Calculated properties

HSE06 gives an AlYC(110) slab [No. 63] (6.5 Å thick film) a calculated E_gap of 0.0 eV.
r2SCAN predicts that an AuPt2Fe(110) slab [No. 123] (7.8 Å thick film) has a calculated E_gap of 0.0 eV.
r2SCAN+D3(BJ) predicts that a sheet of TiS2 [R3m] (2 layers) has a calculated E_gap of 0.6 eV. In the lab, TiS2 (P-3m1) shows a band gap of 1.0 eV (film, 1 layer, ARPES).
LDA gives a sheet of 1T-CrTe2 [P-3m1] (3 layers) a calculated E_gap of 0.0 eV.
r2SCAN gives a thin film exposing the (001) face of AlIrMo (~11 Å slab cut parallel to {10-10} of the hexagonal parent structure, with Ge occupying the outermost Al sites) a calculated E_gap of 0.0 eV.
HSE06 gives the (0001) surface of FePt3 [P63/mmc] (8.9 Å film) a calculated E_gap of 0.0 eV.
HSE06 gives a RhTiAs(10-10) slab [No. 189] (5.6 Å thick film) a calculated E_gap of 0.0 eV.
PBEsol gives Zr2InGa [P4/mmm] a calculated E_gap of 0.0 eV.